Calculated properties

crystal; space group; system; theory; remark; result; experiment
FePt₃; P4/mmm; +1.5% biaxial strain in the (001) plane; PBEsol; -; "a-axis length 3.924 Å; c lattice constant 3.756 Å; density ρ 18.41 g/cm^3; average nearest-neighbor distance ⟨dNN⟩ 2.716 Å; shortest bond length from Fe to its first coordination sphere 2.716 Å; first-shell Fe bond distance (max.) 2.775 Å"; unstrained FePt3 (isoferroplatinum, Pm-3m): density 18.42 g/cm³ (calculated from X-ray cell)
beta-quartz silica; -; -; PBEsol; without LO-TO splitting; highest phonon wavenumber at q = 0 (without LO–TO splitting) 1180 cm⁻¹; SiO2 (P42/mnm): highest zone-centre phonon 966.2 cm⁻¹ (Raman)